Simulation summary

| crystal | space group | system | observed | functional | result |
|---|---|---|---|---|---|
| ST12 germanium | - | +1.5% (001) biaxial strain | - | DFT-PBEsol | lowest q = 0 optical phonon frequency ν$_{opt}$ (minus sign if imaginary) 50.56 1/cm |
| HOF | P212121 | at 1 GPa | - | rVV10 | lowest q = 0 optical phonon frequency ν$_{opt}$ (minus sign if imaginary) 85.37 1/cm |
| Ba$_3$Mg$_3$AsP$_2$H$_3$ | R3 | - | - | MACE-MPA-0 (machine-learned potential) | lowest q = 0 optical phonon frequency ν$_{opt}$ (minus sign if imaginary) 63.33 1/cm |
| Cd$_2$Zn$_3$S$_4$Se | I-4m2 | keeping the Mg$_2$Zn$_3$S$_4$Se lattice | - | DFT-r2SCAN | lowest q = 0 optical phonon frequency ν$_{opt}$ (minus sign if imaginary) 26.83 1/cm; average ε$_∞$ 5.719; directionally averaged long-wavelength refractive index 2.392 |
| SrNi$_2$B$_2$N | I4/mmm | - | - | SevenNet-0 (machine-learned potential) | lowest q = 0 optical phonon frequency ν$_{opt}$ (minus sign if imaginary) 115.4 1/cm |
| Mg$_3$BiClI$_2$ | Pm | - | - | DFT-r2SCAN | lowest q = 0 optical phonon frequency ν$_{opt}$ (minus sign if imaginary) 28.92 1/cm |
| orthorhombic lanthanum tantalate | - | +1% uniaxial deformation along [010] | unstrained LaTaO4 (monoclinic P21/c): electronic permittivity = 4.63 (ceramic, 300 K, infrared reflectivity fit) | DFT-r2SCAN | lowest q = 0 optical phonon frequency ν$_{opt}$ (minus sign if imaginary) 54.91 1/cm; average ε$_∞$ 4.682; directionally averaged long-wavelength refractive index 2.164 |
| cubic tungsten(VI) oxide | - | (111)-plane biaxial strain: +3.6%, cell clamped out of plane | - | DFT-PBEsol | lowest q = 0 optical phonon frequency ν$_{opt}$ (minus sign if imaginary) -370.0 1/cm |